DFT results

- NaBaTiBiO₆ (F4̄3m): DFT-PBEsol calculated band gap 0.6 eV
- SbAsF₆ (Pm), +5.4% shear strain between [100] and [010]: r²SCAN+D3(BJ) calculated band gap 5.1 eV
- ε-iron monosilicide: DFT-PBEsol (remark: doubtful: the gap is so narrow that the bands may be crossed or inverted) calculated band gap 0.1 eV [experiment: band gap 0.07 eV (cubic B20, single crystal, infrared reflectivity)]
- ordered Ti₀.₂₅Zr₀.₇₅O₂ (I4/mmm), at 4 GPa: DFT-HSE06 calculated band gap 3.4 eV
- ordered Ge₀.₂₅Si₀.₇₅ (P4̄m2): revPBE calculated band gap 0.5 eV
- cubic GeTe (Fm-3m): PBE0 (remark: doubtful: the step to a band edge, which was taken from another method's bands, may not hold here) calculated band gap 1.0 eV [experiment: GeTe (amorphous): optical gap 0.7 eV (298 K, Tauc gap)]
- lithium metaantimonate (R3̄), on the lattice of LiBiO3: DFT-r2SCAN calculated band gap 2.8 eV
- In2Al2Sb3As (R3m), on the lattice of Ga2Al2Sb3As: HSEsol calculated band gap 0.6 eV
- BaSc₂Zr (P6̄m2), on the lattice of BaY2Zr: TPSS calculated band gap 0.0 eV
- ordered WSe₁.₅Te₀.₅, free-standing 2D crystal, -1.5% uniaxial strain in its plane, at right angles to a shortest lattice vector: HSE06@PBE calculated band gap 2.0 eV
- Zr₃Se₂S₄ (P1̄): WC calculated band gap 0.6 eV
- K₂ZnZrO₄ (F4̄3m): DFT-PBEsol calculated band gap 1.8 eV
- strontium titanium oxide (P4mm): GW (G₀W₀@PBEsol) calculated band gap 3.5 eV [experiment: SrTiO3 (Pm-3m): band gap 3.2 eV (bulk)]
- W₂NbC₃ (P3̄m1): DFT-r2SCAN calculated band gap 0.0 eV
- vacancy-ordered double perovskite cesium hexachlorostannate(IV): HSE06@PBE calculated band gap 4.0 eV [experiment: optical gap 4.89 eV (powder, diffuse reflectance)]
- CdIn₂GeO₆ (P6̄m2), at 5 GPa: PBE+D3(BJ) calculated band gap 0.0 eV
- SrPbZr₂O₆ (Pmm2): HSE06@PBE calculated band gap 4.9 eV
- stannic oxide (Fd3̄m): PBE+D2 calculated band gap 1.5 eV [experiment: SnO2 (P42/mnm): band gap 3.5 eV (n-type electrode)]
- MgZn₂O₃ (P6₃mc): DFT-PBEsol calculated band gap 1.3 eV [experiment: MgZn2O3 (alloy, P63mc): band gap 3.99 eV (film, optical transmission)]
- Ti₂PN (P4/mmm), at 6 GPa: DFT (LDA) calculated band gap 0.0 eV
- 2H-AgInO2 (P63/mmc): DFT (LDA) (remark: doubtful: the gap is so narrow that the bands may be crossed or inverted) calculated band gap 0.1 eV [experiment: AgInO2 (R-3m): optical gap 1.9 eV (optical onset)]
- Si₅C₃Ge₂ (I4̄m2), +3% biaxial strain in the (001) plane: DFT-PBEsol calculated band gap 0.0 eV
- CaInAs (P-62m): MS2 calculated band gap 0.0 eV
- Na3SbS4 (I-43m), at 2 GPa: DFT-PBE calculated band gap 2.0 eV